Crystal & Symmetry & System & Method & Remark & Result & expt. \\
\hline
CuIn$_3$La$_4$ & Pmm2, orthorhombic & -0.5% [010] uniaxial strain & HSE06 & - & theoretical energy band gap 0.0 eV & - \\
BaO$_8$Pd$_4$ & R-3m, rhombohedral & - & LDA & - & V/N 15 A^3/atom & - \\
AgZn2InS4 & I-42m & - & r²SCAN+D3(BJ) & - & V/N 22 A^3/atom & - \\
Au$_9$Nb$_2$Sb & P-3m1, trigonal & - & TM & - & theoretical energy band gap 0.0 eV & - \\
Al$_5$As$_2$P$_2$Sb & R3m, rhombohedral & under 1.5 GPa & PBE0 & - & theoretical E$_g$ (direct) 2.232 eV & - \\
AlC$_2$Ta$_3$ MAX phase & - & - & r2SCAN & - & electronic density of states near the Fermi level (within about 0.4 eV) 0.170 states/eV per atom & - \\
rhombohedral AlLaO$_3$ & R-3c, rhombohedral & ε = +2.4% along [1-100], all other strain components zero & PET-OMat-S (machine-learned potential) & - & E$_{strained}$ − E$_{unstrained}$ 6.410 meV per atom; σ$_{uniaxial}$ (tensile > 0) 7.665 GPa & - \\
Ag$_5$Sr & P6/mmm, hexagonal & - & PET-OMat-S (machine-learned potential) & without LO-TO splitting & top zone-centre optical mode 172 cm⁻¹ & - \\
LaYMn2Ru2P4 & C222 & - & MS0 & - & V/N 16 A^3/atom & - \\
InSnZn$_2$ & Fm-3m, cubic & - & MS-PBEl & - & formation energy per atom 0.2 eV/atom & - \\
LaAu2Cd2 & I4/mmm & - & PBEsol & doubtful & unit-cell edge length c 13.08 angstrom & - \\
Cd$_3$Hg$_2$S$_8$Zn$_3$ & P3m1, trigonal & under 1.5 GPa & r2SCAN & without LO-TO splitting & top zone-centre optical mode 345 cm⁻¹ & - \\
ordered ZnSe$_{0.5}$Te$_{0.5}$ & R3m, rhombohedral & - & Stillinger-Weber (force field) & - & V/N 26 A^3/atom & - \\
In2SiO & R-3m & - & r2SCAN & - & softest optical mode frequency at q = 0 (negative if unstable) 43.55 cm⁻¹ & - \\
LiCd2AlS4 & I-42m & - & r²SCAN+rVV10+SOC & - & m$_h$* (harmonic average over directions) 0.557 mₑ & - \\
As$_2$KRbZn$_2$ & P-3m1, trigonal & - & WC & - & m$_h$* (harmonic average over directions) 0.070 mₑ & - \\
Ti4C & Pm-3m & - & SCAN & - & electronic density of states near the Fermi level (within about 0.4 eV) 1.352 states/eV per atom & - \\
Ba3Ti2O7 & Fmm2 & at 7.5 GPa & PBEsol & - & V/N 13 A^3/atom & - \\
NbRbSe$_4$Tl$_2$ & I-42m, tetragonal & - & PBEsol & - & total (electronic + ionic) dielectric constant 15 & - \\
Ba$_4$O$_5$Pb & I4, tetragonal & - & LDA & - & theoretical E$_g$ (direct) 2.497 eV & - \\
Y2InGa & Amm2 & - & HSE06 & - & theoretical energy band gap 0.0 eV & - \\
ClIN & P-1, triclinic & - & r²SCAN+D4 & - & theoretical energy band gap 1.6 eV & - \\
BeCdSi2As4 & I-4 & -2.25% uniaxial strain along [001] & HSE06 & - & softest optical mode frequency at q = 0 (negative if unstable) 78.31 cm⁻¹ & - \\
Al$_2$AsS$_3$Sc$_2$ & Imm2, orthorhombic & - & HSE06 & - & formation energy per atom -1.1 eV/atom & - \\
In$_2$NSb & P3m1, trigonal & - & PET-OMat-S (machine-learned potential) & - & V/N 23 A^3/atom & - \\
CsCl-type AlMo & - & - & LDA & - & electronic density of states near the Fermi level (within about 0.2 eV) 1.334 states/eV per atom; average Fermi velocity 4.490 10⁵ m/s & - \\
O$_4$Os & I-42m, tetragonal & - & HSE06+D3 & - & V/N 18 A^3/atom & O4Os (C2): volume 16.43 Å³/atom (diffraction) \\
TlHS & P-1 & - & r²SCAN+D3(BJ) & - & theoretical energy band gap 0.9 eV & - \\
NiPdV & P-6m2, hexagonal & - & vdW-DF & - & V/N 14 A^3/atom & - \\
tetragonal Li2SrSiTe4 & #121 & +2.4% biaxial strain in the (001) plane, other dimensions held & MACE-MPA-0 (machine-learned potential) & without LO-TO splitting & top zone-centre optical mode 307 cm⁻¹ & - \\
HfS$_6$SnZr & Cm, monoclinic & - & HSE06+D3(BJ) & - & theoretical energy band gap 1.3 eV & - \\
IrNaSSe & R3m, rhombohedral & - & PBEsol & - & V/N 19 A^3/atom & - \\